DFT results

## NiCu7In4 in P-3m1, under 4 GPa
r2SCAN results
mean density of states in a window of roughly ±0.4 eV centred on EF: 0.246 states/eV per atom

## Al2Ga2SiO8 in C2/m, uniaxially strained by +1.6% along [100]
PBEsol results
conduction-band effective mass: 0.38 mₑ

## HfSe2 in P42/nmc, under 1 GPa
PBE results
remark: doubtful: the gap is so narrow that the bands may be crossed or inverted
theoretical smallest direct gap: 0.191 eV
measured: HfSe2 (1T, P-3m1) at ambient pressure: smallest direct gap 2.02 eV (reflectivity)

## Al2InGa3N3P3 in P31m
LDA results
E_form: -0.57 eV/atom

## powellite (CaMoO4), ε_biax = -0.5% in the (001) plane
PBEsol results
theoretical smallest direct gap: 3.374 eV
measured: unstrained CaMoO4 (tetragonal scheelite, I41/a): band gap 3.79 eV (powder, UV-vis diffuse reflectance)

## MoVS4 in P-6m2, at 1 GPa
rev-vdW-DF2 results
dilatation ΔV/V: -2.082 %

## VWS2Se2, sheet
PBE results
mean density of states in a window of roughly ±0.2 eV centred on EF: 0.627 states/eV per atom

## PdNiGe2 in Pmc21, ε_biax = -1.5% in the (001) plane
r2SCAN results
mean density of states in a window of roughly ±0.2 eV centred on EF: 0.292 states/eV per atom
strain energy per atom: 4.137 meV atom⁻¹
average in-plane stress (σxx + σyy)/2 (tensile > 0): -2.483 GPa

## Au2In6Sn in P-3m1, P3m1 order with 17% unlike pairs
r2SCAN results
remark: doubtful
mean density of states in a window of roughly ±0.4 eV centred on EF: 0.309 states/eV per atom

## CdMnO2 in R-3m, ε_biax = +1.2% in the (0001) plane
PBEsol results
magnetic moment: 1.24 Bohr magnetons per atom

## ordered AgGaSe0.5Te1.5 in Pmm2, under 4.5 GPa
r2SCAN results
mean density of states in a window of roughly ±0.2 eV centred on EF: 0.389 states/eV per atom

## ordered Na0.5Li0.5NbO3 in R3
PBE results
remark: doubtful
conduction-band effective mass: 2.46 mₑ

## ZrNb3O8 in Cmmm
LDA results
E_form: -3.05 eV/atom

## La2YScO6 in Amm2, under 5 GPa
LDA results
conduction-band effective mass: 0.98 mₑ

## GaTe in P63/mmc, on the lattice of GaSe
LDA results
mean density of states in a window of roughly ±0.2 eV centred on EF: 0.051 states/eV per atom

## C2Si3 in Imm2
r2SCAN results
mean density of states in a window of roughly ±0.2 eV centred on EF: 0.302 states/eV per atom

## K2ClBr in C2/m, +6.75% shear strain between [100] and [010]
r2SCAN results
conduction-band effective mass: 0.42 mₑ

## LaS2 in P4/nmm
PBEsol results
volume: 21.7 A^3/atom
measured: LaS2 (Pnma): volume 22.93 Å³/atom (diffraction)

## Ca3ZnO4 in Pm-3m
LDA (VWN) results
conduction-band effective mass: 0.19 mₑ

## InGaO3 in Cm
PBE0@PBE results
theoretical bandgap energy: 3.76 eV
measured: InGaO3 (β-Ga2O3 type, C2/m): band gap 3.3 eV (approximate)

## ordered Ga0.5Sc0.5BN2 in Cm
PBE0 results
theoretical bandgap energy: 4.21 eV

## Zn2PbTe3 in P3m1
LDA results
E_form: -0.25 eV/atom

## Cs2ZrBrI5 in I4mm
LDA results
theoretical smallest direct gap: 1.495 eV

## ordered Cd0.75Mg0.25S0.5Se0.5 in Cmm2
PBE results
theoretical bandgap energy: 1.31 eV

## O3-NaRhO2 in R-3m, (0001)-plane biaxial strain: +3%, cell clamped out of plane
PBEsol results
remark: without LO-TO splitting
highest optical phonon frequency at Γ: 473 cm⁻¹

## ordered W0.5Mo0.5Se2 in P-6m2, ε_biax = +4.5% in the (0001) plane
GFN1-xTB (tight binding) results
volume: 20.9 A^3/atom

## Nb2CAs MAX phase, ε_biax = +2.4% in the (0001) plane
r2SCAN results
mean density of states in a window of roughly ±0.2 eV centred on EF: 0.318 states/eV per atom
strain energy per atom: 17.68 meV atom⁻¹
average in-plane stress (σxx + σyy)/2 (tensile > 0): 8.127 GPa

## hexagonal La2O3, ε_biax = -3% in the (11-20) plane
PBEsol results
volume: 15.5 A^3/atom
measured: unstrained La2O3 (Ia-3): volume 18.62 Å³/atom (diffraction)

## Cu
PBEsol results
volume: 11.4 A^3/atom
measured: volume 11.81 Å³/atom (diffraction)

## Cs2Pb2Cl5Br in Cmmm
PBEsol results
unit-cell parameter a: 11.24 angstrom
b-axis lattice constant: 11.55 angstrom
length of lattice vector c: 5.588 angstrom
ρ_calc: 4.294 g/cc
average distance from each atom to its closest neighbor: 2.986 angstrom

## Bi2Al2As3Br3, 2D sheet
rVV10 results
remark: doubtful
E_vac − E_VBM: 5.28 eV

## YScIn2N4 in P2/m
PBEsol results
volume: 12.6 A^3/atom